Calculated properties

formula	symmetry	system	functional	remark	workfunction [eV]	experiment
ZrTiSi$_{4}$	F222, no. 22	(110) face, 6.4 Å film	r2SCAN	-	3.97	-
LiPd2Sn	-	(110) film, about 9 Å thick, with Hf for the outermost Sn	r2SCAN	-	4.13	-
GdFe2Ge2	I4/mmm	(100) surface, 8.0 Å film	PBEsol	-	4.21	-
FeCoNi	I4mm, no. 107	(100) face, 6.2 Å film	PBE	-	4.34	-
Si$_{3}$C$_{2}$Ge	I$\bar{4}$m2, no. 119	(100) face, 8.2 Å film	r2SCAN	-	4.57	-
NiH	-	(001) slab, about 7 Å thick, with Co for the outermost Ni	PBE	-	4.77	-
MnP-type PtGe	Pnma, no. 62	(010) face, 5.5 Å film	PBEsol	-	4.75	-
Hf$_{3}$Si$_{2}$	P4/mbm, no. 127	(100) face, 14.0 Å film	r2SCAN+rVV10	-	3.95	-
PdTaNbS$_{6}$	-	2D sheet	PBE	-	5.56	-
TaNiSi$_{2}$	Pmn2$_{1}$, no. 31	(100) face, 6.1 Å film	PBEsol	-	4.41	-
MnFePdNi	P4mm, no. 99	(110) face, 3.8 Å film	PBEsol	-	4.64	-
ZrWC	P3m1, no. 156	(11$\bar{2}$0) face, 7.8 Å film	LDA	-	3.62	-
CrFeTe$_{2}$	P$\bar{3}$m1, no. 164	(10$\bar{1}$0) face, 6.9 Å film	PBEsol	-	4.58	-
Pt2SSeTe2	P3m1	(11-20) surface, 7.8 Å film	PBEsol	-	5.06	-
L12 Pt3Mn	Pm-3m	(111) surface, 9.1 Å film	PBE	-	5.18	-
bcc W	-	(110) face, 13.5 Å film	PBE	-	4.83	work function = 5.25 eV (bcc, (110) face, thermionic emission)
ZrTi$_{2}$SnTe$_{8}$	P2/m, no. 10	2D sheet, 3 layers	PBE+D3(BJ)	-	4.97	-
D019 WCo$_{3}$	-	(0001) face, 8.1 Å film	PBEsol	-	5.26	-
TaW	P2/m	(010) surface, 6.8 Å film	PBEsol	-	4.84	-
alpha-Ti	-	(11$\bar{2}$0) face, 5.9 Å film	PBE	-	3.17	Ti (P63/mmc): work function = 4.16 eV (thermionic)
C54 TiSi$_{2}$	Fddd, no. 70	(001) face, 12.8 Å film	PBEsol	-	3.72	TiSi2 (Fddd): work function = 4 eV
Pt$_{3}$Se$_{4}$Te$_{2}$	P3m1, no. 156	2D sheet, 1 layer	LDA	doubtful	5.08	-
CoSn$_{2}$	I4/mcm, no. 140	(101) face, 4.2 Å film	PBE	-	4.39	-
MoReS4	Pm	sheet, 2 layers	LDA	-	4.69	-
VNbO$_{4}$	I$\bar{4}$m2, no. 119	(100) face, 5.8 Å film	PBEsol	-	3.98	-
Rh	Fm$\bar{3}$m, no. 225	(311) face, 11.4 Å film	PBE	-	4.84	Rh (Fm-3m): work function = 4.98 eV (thermionic)
D022 TiAl$_{3}$	I4/mmm, no. 139	(100) face, 5.7 Å film	LDA	-	4.22	-
NaNbSeS	P$\bar{6}$m2, no. 187	(11$\bar{2}$0) face, 5.1 Å film	PBE	-	3.70	-
HfZrSi$_{2}$	Pmc2$_{1}$, no. 26	(010) face, 15.7 Å film	r2SCAN	-	3.90	-
Hf2Se3Te	Cm	sheet, 2 layers	vdW-DF-C09	doubtful	5.02	-
Ti2CSi	Pmn21	(100) surface, 7.5 Å film	r2SCAN+rVV10	-	3.83	-
Li$_{2}$AgGe	R$\bar{3}$m, no. 166	(10$\bar{1}$1) face, 7.7 Å film	PBE	-	3.48	-